r2SCAN run on Ti2Ta3N5 (R-3m), pressurized to 20 GPa finished: theoretical bandgap = 0.00 eV
LDA run on beta-Si3N4 (P6_3/m), under biaxial strain of +3% in the (11-20) plane, other dimensions fixed finished: average electron effective mass = 0.49 m_e; vs observed: Si3N4 (amorphous): electron mass = 0.5 m_e (film, approximate value)
rev-vdW-DF2 run on PbSnO3 (P4mm) finished: ρ = 8.879 g/cm3, average distance from each atom to its closest neighbor = 2.152 angstrom, a = 4.103 angstrom, average Sn-site bond length (first coordination sphere) = 2.018 angstrom; vs observed: PbSnO3 (phase not stated): density = 8.1 g/cm³
r2SCAN run on rutile VO2 (P4_2/mnm) finished: V/N = 9.7 Å^3/atom; vs observed: volume = 9.77 Å³/atom (diffraction)
PBE run on Fe3O5 (Amm2) finished: spin polarization near the Fermi level = -37.30 %, highest spin moment of any atom = 3.462 μB
PBE+D3(BJ) run on AlB3N4 (Imm2) finished: a = 2.639 angstrom, b-axis lattice constant = 12.71 angstrom, cell length c = 4.706 angstrom, ρ = 2.428 g/cm3, average distance from each atom to its closest neighbor = 1.499 angstrom, shortest Al nearest-neighbour distance = 1.660 angstrom
CHGNet 0.3.0 (machine-learned potential) run on CoGe (Pm-3m) finished: v_L (polycrystal) = 5.500 km s⁻¹, transverse wave speed c_T in a polycrystalline solid = 1.671 km s⁻¹, Debye characteristic temperature from elastic data = 246.2 K; vs observed: CoGe (P213): Debye temperature = 403 K (calorimetric, T^3 term of the low-temperature heat capacity)
rSCAN run on In7AlN8 (Pm), biaxial ε_∥ = -1%, (001) plane finished: theoretical minimum direct energy gap = 0.352 eV
PET-OMat-S (machine-learned potential) run on Ni4AgCuSn2 (R-3m) finished: V/N = 14.0 Å^3/atom
r2SCAN run on Pb5SiC2 (P3m1), under biaxial strain of +1.5% in the (0001) plane, other dimensions fixed finished: density of states N(E) averaged over approximately E_F ± 0.2 eV = 0.479 states/eV per atom, elastic strain energy = 4.886 meV atom⁻¹, average in-plane normal stress (+ tensile, − compressive) = 2.131 GPa
PET-OMat-S+D3(BJ) (machine-learned potential) run on GeSiO4 (Cmmm), biaxial ε_∥ = -3%, (001) plane finished: V/N = 8.4 Å^3/atom
r2SCAN run on WTi3Si2Ge2 (Pm) finished: shortest Ti nearest-neighbour distance = 2.643 angstrom, maximum distance from Ti to its first-shell neighbors = 3.055 angstrom
PBEsol run on RuCu3Al8 (C2) finished: ρ = 4.767 g/cm3, average distance from each atom to its closest neighbor = 2.487 angstrom, a = 7.660 angstrom, b-axis lattice constant = 6.048 angstrom, cell length c = 7.801 angstrom, β (conventional cell) = 101.9 degrees
MACE-MPA-0 (machine-learned potential) run on CdHgPBr (Pmm2), ε = +1.5% along [010], all other strain components zero finished: elastic strain energy = 1.745 meV atom⁻¹, uniaxial stress (tension positive) = 1.208 GPa
PBE run on Ge2Y2Te5 (P-3m1), biaxial ε_∥ = -1.5%, (0001) plane finished: theoretical minimum direct energy gap = 1.027 eV
WC run on wurtzite CdTe, initial space group Cmc21 finished: theoretical minimum direct energy gap = 0.690 eV; vs observed: CdTe (P63mc): band gap = 1.47 eV (film, UV-Vis absorption)
optB88-vdW run on TiSnS4, ultrathin sheet finished: CBM depth below vacuum = 6.44 eV
PW91 run on PdSi (P213) finished: incompressibility = 138 GPa
PBE run on CuS, ultrathin sheet finished: density of states N(E) averaged over approximately E_F ± 0.2 eV = 1.088 states/eV per atom
PET-OMAD-S (machine-learned potential) run on Y3Al2BN6 (P3m1) finished: V/N = 13.4 Å^3/atom
r2SCAN run on BiSBr, sheet finished: CBM depth below vacuum = 5.02 eV
r2SCAN run on Sb2Se3, ultrathin sheet finished: theoretical minimum direct energy gap = 1.061 eV
HSE06@PBE run on Y2ZnSe4 (Fd-3m) finished: theoretical minimum direct energy gap = 1.064 eV
r2SCAN run on Ru6PdNiSi4 (Pm) finished: density of states N(E) averaged over approximately E_F ± 0.4 eV = 0.751 states/eV per atom